Ag2HgSiS2Te2 [C2]
functional: r2SCAN
atomic volume: 26.4 Å³/atom

Zr2Ir3CuSi4 [P-4m2], +1% biaxial strain in the (001) plane
functional: HSE06
atomic volume: 15.5 Å³/atom

Ba3SrZn3Cl14 [P31m]
functional: SevenNet-l3i5 (machine-learned potential)
atomic volume: 26.6 Å³/atom

NbW3S4Se4 [Imm2], +2% uniaxial strain along [001]
functional: rVV10
atomic volume: 20.6 Å³/atom

Au2GaGe2 [Cmc2_1]
functional: PBEsol
atomic volume: 20.4 Å³/atom

CsRbO2 [Aem2], C2 order with 50% unlike pairs
functional: r2SCAN
atomic volume: 24.2 Å³/atom

CBr4 phase II, at 8 GPa
functional: r²SCAN+D3(BJ)
atomic volume: 21.7 Å³/atom
experiment: CBr4 (C2/c) at ambient pressure: volume = 31.88 Å³/atom (diffraction)

Ba6Au3Sb2As [C2/c]
functional: HSE06
atomic volume: 34.1 Å³/atom

Ag3VO4 [I-42m]
functional: HSE06
atomic volume: 15.6 Å³/atom
experiment: Ag3VO4 (C2/c): volume = 14.58 Å³/atom (100 K, diffraction)

CH7B3O [P-1]
functional: rVV10
atomic volume: 9.4 Å³/atom

ScSiS3 [P-31m]
functional: r²SCAN+D3(BJ)+SOC
atomic volume: 21.2 Å³/atom

RbKLiSb [P-6m2]
functional: r2SCAN
atomic volume: 36.4 Å³/atom

Mn5Fe3 [Cmmm]
functional: PBEsol
remark: doubtful
atomic volume: 10.1 Å³/atom

HfZrO4 [P21/c]
functional: r2SCAN
atomic volume: 12.6 Å³/atom

AuPb [P6_3/mmc]
functional: r²SCAN+SOC
atomic volume: 25.2 Å³/atom

BaSr2Ag4 [Immm]
functional: HISS
atomic volume: 32.4 Å³/atom

HgZn6Te7 [R3m]
functional: r2SCAN
atomic volume: 29.5 Å³/atom

W2Ta3Ni [P4/mmm]
functional: HSE06
atomic volume: 16.0 Å³/atom

Y2InGaC2O2 [P3m1]
functional: r2SCAN
atomic volume: 14.7 Å³/atom

RbLiCrO4 [P6_3]
functional: HSE06
atomic volume: 16.7 Å³/atom
experiment: volume = 16.89 Å³/atom (diffraction)

TiPt2S5Se [Cm], +0.75% uniaxial strain along [100]
functional: r²SCAN+D3(BJ)
atomic volume: 19.5 Å³/atom

orthorhombic In2W3O12, -1.5% biaxial strain in the (001) plane
functional: r²SCAN+D3(BJ)+SOC
atomic volume: 17.9 Å³/atom
experiment: unstrained In2W3O12 (Pbcn): volume = 18.38 Å³/atom (diffraction)

Hf6ZnBi2 [P-62m]
functional: mBEEF
atomic volume: 21.2 Å³/atom

AlH3 [R-3c], at 10 GPa
functional: LDA
atomic volume: 6.5 Å³/atom
experiment: AlH3 (Pnnm) at ambient pressure: volume = 9.52 Å³/atom (293 K, diffraction)

Zr2WCo3AlGe2 [Pm]
functional: r2SCAN
remark: doubtful
atomic volume: 14.8 Å³/atom

TiS [P-6m2], at 8 GPa
functional: r2SCAN
atomic volume: 14.2 Å³/atom
experiment: TiS (R-3m) at ambient pressure: volume = 14.86 Å³/atom (diffraction)

In3GaAs3P [P4/mmm]
functional: BEEF-vdW
atomic volume: 22.7 Å³/atom

KBe2F5 [C2], -1% uniaxial strain along [001]
functional: r2SCAN
atomic volume: 12.8 Å³/atom

Y2Pt3PdZn2 [P3m1]
functional: r²SCAN+SOC
atomic volume: 18.5 Å³/atom

Cs2NaCoC6N6 [Fm-3m], +1.2% biaxial strain in the (001) plane
functional: r2SCAN
atomic volume: 20.4 Å³/atom

PdPtSi2S6 [Cm]
functional: rev-vdW-DF2
atomic volume: 20.7 Å³/atom

Bi2AsSeCl [I-4m2]
functional: TPSS
atomic volume: 27.8 Å³/atom